Calculated properties

SnCoNiCuS<sub>4</sub> (P1) | r²SCAN+rVV10 | density 4.74 g/cm³ | energy above competing phases 71 meV/atom | cohesive energy 4.16 eV/atom
MnFe2O4 (P3m1) | r²SCAN+U+rVV10 | largest atomic moment 4.07 μB | magnetisation 0.00 T | lead of parallel spins over the best other order -227 meV per magnetic atom; vs experimental value: MnFe2O4 (spinel, Fd-3m): ordered moment = 4.6 μB (for Mn, 4.2 K, tetrahedral A site, neutron diffraction), saturation magnetisation = 0.48 T (293 K)
Lu2AlWN5 (C2/m), no spin | DFT (r2SCAN) | volume 13.9 Å³/atom
Ni<sub>2</sub>Li<sub>6</sub>NaN<sub>3</sub> (P-3m1) | DFT (r2SCAN) | energy of formation -0.35 eV/atom
orthorhombic germanium monoselenide | r²SCAN+rVV10 | energy of formation -0.21 eV/atom; vs experimental value: formation enthalpy = -50.3 kJ/mol (298.15 K)
W<sub>2</sub>Ta<sub>2</sub>C<sub>3</sub> (R-3m), (10-17) facet | DFT (r2SCAN) | work function 3.90 eV
Be<sub>2</sub>Sr<sub>2</sub>Si<sub>15</sub> (R3) | DFT (r2SCAN) | shear modulus 57.1 GPa | Young's modulus 137 GPa
ReOCl<sub>4</sub> (I4) | r²SCAN+rVV10 | energy of formation -1.07 eV/atom
InCuO (P-3) | DFT (r2SCAN) | density 7.93 g/cm³ | energy above competing phases 109 meV/atom | cohesive energy 3.98 eV/atom | states at Fermi level 0.14 per eV per atom
SnGa<sub>2</sub>Fe (P-4) | DFT (r2SCAN) (remark: the magnetic order is undecided) | net moment 0.61 μB/atom
Zr2TaTc2C3 (I4/mmm) | DFT (r2SCAN) | density 9.59 g/cm³ | energy above competing phases 6 meV/atom | cohesive energy 7.54 eV/atom | states at Fermi level 0.30 per eV per atom
Th<sub>5</sub>CdSe<sub>4</sub> (R-3m) | hybrid DFT (HSE06) | computed band gap 0.00 eV
AlYCO (P6<sub>3</sub>mc) | DFT (r2SCAN) | shear modulus 108 GPa | Young's modulus 265 GPa
kagome-staircase nickel orthovanadate | r²SCAN+U | volume 10.7 Å³/atom; vs experimental value: volume = 10.65 Å³/atom (diffraction)
Hg2ZnS3 (P42/mmc) | r²SCAN+rVV10 | energy of formation -0.33 eV/atom
Sn<sub>7</sub>GaV<sub>14</sub>Nb<sub>10</sub>H<sub>2</sub> (Cmmm) | DFT-PBEsol | density 8.12 g/cm³ | energy above competing phases 58 meV/atom | states at Fermi level 1.25 per eV per atom